Computed values

* TaSiAs in P4/nmm: LDA volume per atom 15.6 Å³/atom [measured: volume 16.03 Å³/atom (diffraction)]
* B19 IrW, +1.5% biaxial strain in the (100) plane: PET-OMat-S (machine-learned potential) volume per atom 15.5 Å³/atom [measured: unstrained IrW (Pmma): volume 14.78 Å³/atom (diffraction)]
* purple gold (Al₂Au): r2SCAN volume per atom 18.1 Å³/atom [measured: volume 18.00 Å³/atom (diffraction)]
* MgScAgNi in F-43m: r2SCAN volume per atom 16.8 Å³/atom
* Bi₂Se₃ in P2₁/m, -4.5% biaxial strain in the (100) plane: BLYP volume per atom 35.3 Å³/atom [measured: unstrained Bi2Se3 (R-3m): volume 28.38 Å³/atom (diffraction)]
* CaC2N2Se2 in C2/c, +1.2% uniaxial strain along [010]: PET-OMat-S (machine-learned potential) volume per atom 19.6 Å³/atom
* Rh₂VTa in P4/mmm: r2SCAN volume per atom 14.5 Å³/atom
* AgZnSH in R-3m: PET-MAD-S 1.6 (machine-learned potential) volume per atom 15.4 Å³/atom
* AlRu in P4/mmm: HSE06 volume per atom 13.1 Å³/atom [measured: AlRu (Pm-3m): volume 13.39 Å³/atom (diffraction)]
* NaLaGeO4 in P4/nmm: PET-OMat-S (machine-learned potential) volume per atom 13.1 Å³/atom
* Pt₂ZrS₂Se₄ in C2/m: r2SCAN+D3(BJ) volume per atom 21.9 Å³/atom
* ScGeTe in P4/nmm: PET-MAD-S 1.6 (machine-learned potential) volume per atom 22.2 Å³/atom
* TiN in Pm3̄m: optPBE-vdW volume per atom 11.8 Å³/atom [measured: TiN (Fm-3m): volume 9.51 Å³/atom (diffraction)]
* CsKAgSb in P21/m, -1.2% biaxial strain in the (001) plane: r2SCAN volume per atom 37.7 Å³/atom
* Cu₃AuY₂ in P4mm: PBEsol volume per atom 17.9 Å³/atom
* Ga₄BaSi₃ in P4/mmm: HSE06 volume per atom 20.4 Å³/atom
* Zn4S2SeTe in Pm, +0.8% uniaxial strain along [100]: PET-MAD-S 1.6+D3(BJ) (machine-learned potential) volume per atom 22.2 Å³/atom
* ZrHfBa₂O₆ in Fm3̄m, at 5 GPa: PET-OMat-S (machine-learned potential) volume per atom 14.6 Å³/atom
* Bi₂PbS₄ in R3̄m: LDA volume per atom 24.8 Å³/atom [measured: Bi2PbS4 (Pnma): volume 25.19 Å³/atom (diffraction)]
* NiIr₅ in P4/mmm: SevenNet-0 (machine-learned potential) volume per atom 13.9 Å³/atom
* ZnNiBa₂ in R3m: LDA volume per atom 31.6 Å³/atom
* Zr8Si3Ge in P422: TM volume per atom 19.3 Å³/atom
* SnCeO₄ in P4/mmm: HSE06 volume per atom 12.0 Å³/atom
* WCu2 in P6/mmm: HSE06 volume per atom 13.0 Å³/atom
* Nb₅Si in Cmmm: PET-OMAD-S (machine-learned potential) volume per atom 16.8 Å³/atom
* 3R-InCuO₂, +1.5% uniaxial strain along [11-20]: HSE06 volume per atom 13.8 Å³/atom [measured: unstrained InCuO2 (R-3m): volume 13.60 Å³/atom (diffraction)]
* VW₂Si₂Ge in Cmmm: MACE-MPA-0 (machine-learned potential) volume per atom 14.5 Å³/atom
* NbW2TiC4 in Cmm2: PET-OMat-S (machine-learned potential) volume per atom 10.9 Å³/atom
* GeO in Imm2, at 2 GPa: rVV10 volume per atom 17.5 Å³/atom
* ordered Al₀.₅Ga₀.₅O in Imm2: LDA volume per atom 12.8 Å³/atom
* alpha-O, at 1.5 GPa: rVV10 (remark: doubtful) volume per atom 14.4 Å³/atom
* AlSc₃GeO₈ in Cm: r2SCAN volume per atom 11.3 Å³/atom